Simulation summary

ZnHgMg2S4 (R3m, #160) was studied in r²SCAN, where its crystallographic density D_x equals 4.053 g/cm³, its mean NN distance equals 2.422 Å, its lattice constant a equals 3.999 Å, its c-axis length equals 39.30 Å and its ⟨d_NN⟩ (S site, 4-fold coordination) equals 2.454 Å.

Within r²SCAN, H8PNF2 (F-43m, #216) is found to have a crystallographic density D_x of 1.656 g/cm³, a mean NN distance of 1.333 Å, a lattice constant a of 7.148 Å, an average distance between N and its 4 nearest neighbours of 1.035 Å and an average distance between P and its 4 nearest neighbours of 1.418 Å.

In2IrLi (Fm-3m, #225) was studied in GGA-PBEsol, where its crystallographic density D_x equals 10.63 g/cm³, its mean NN distance equals 2.791 Å, its lattice constant a equals 6.447 Å and its ⟨d_NN⟩ (Ir site, 8-fold coordination) equals 2.791 Å. When In2IrLi (Fm-3m) is measured, a = 6.464 Å (diffraction).

Within r²SCAN, AuZr2C (P6_3/mmc, #194) is found to have a crystallographic density D_x of 9.560 g/cm³, a mean NN distance of 2.477 Å, a lattice constant a of 3.347 Å, a c-axis length of 14.02 Å and a ⟨d_NN⟩ (Zr site, 3-fold coordination) of 2.324 Å.